Calculated properties

According to DFT (PBEsol), Mn2NH (P4/mmm, no. 123) (compare: elements) has a GGA-PBEsol atomic volume of 7.47 A^3/atom, an energy of formation ΔE_f (GGA-PBEsol) of -0.273 eV atom⁻¹ and a maximum atomic moment m_max at the PBEsol level of 2.02 μ_B.
According to DFT (PBEsol), Heusler Pd2YSb (compare: elements) has a GGA-PBEsol atomic volume of 18.90 A^3/atom and an energy of formation ΔE_f (GGA-PBEsol) of -0.877 eV atom⁻¹.
According to DFT (PBEsol), CsCl-type GaNi (compare: structure) has a GGA-PBEsol atomic volume of 11.86 A^3/atom and an energy of formation ΔE_f (GGA-PBEsol) of -0.413 eV atom⁻¹. As measured, it has a volume of 12.02 Å³/atom (diffraction) and a formation enthalpy of -89.7 kJ/mol, or -0.465 eV per atom (give or take 0.02, by high-temperature direct synthesis calorimetry).
According to DFT (PBEsol), Ta3Sb (Pm-3n) (compare: elements) has a GGA-PBEsol atomic volume of 17.98 A^3/atom and an energy of formation ΔE_f (GGA-PBEsol) of -0.153 eV atom⁻¹. When it is measured, the volume is 18.24 Å³/atom (diffraction).
According to DFT (PBEsol), Mg6PdAl2 (P-62m) (compare: mixture) has a GGA-PBEsol atomic volume of 19.34 A^3/atom and an energy of formation ΔE_f (GGA-PBEsol) of -0.179 eV atom⁻¹.
At the DFT (PBEsol) level, ReV2LiO9 (P4/n, no. 85) (compare: mixture) shows a GGA-PBEsol atomic volume of 14.59 A^3/atom and an energy of formation ΔE_f (GGA-PBEsol) of -2.089 eV atom⁻¹.
According to DFT (PBEsol), WB (tungsten monoboride) (Pnma, no. 62) (compare: structure) has a GGA-PBEsol atomic volume of 10.29 A^3/atom and an energy of formation ΔE_f (GGA-PBEsol) of -0.396 eV atom⁻¹. As measured, WB (I41/amd) has a volume of 10.27 Å³/atom (diffraction). As measured, WB (α, tetragonal Bg α-MoB-type, I41/amd) has a formation enthalpy of -63 kJ/mol (298 K).
At the DFT (PBEsol) level, Li2Cd2Al (R-3m) (compare: elements) shows a GGA-PBEsol atomic volume of 17.41 A^3/atom and an energy of formation ΔE_f (GGA-PBEsol) of -0.196 eV atom⁻¹.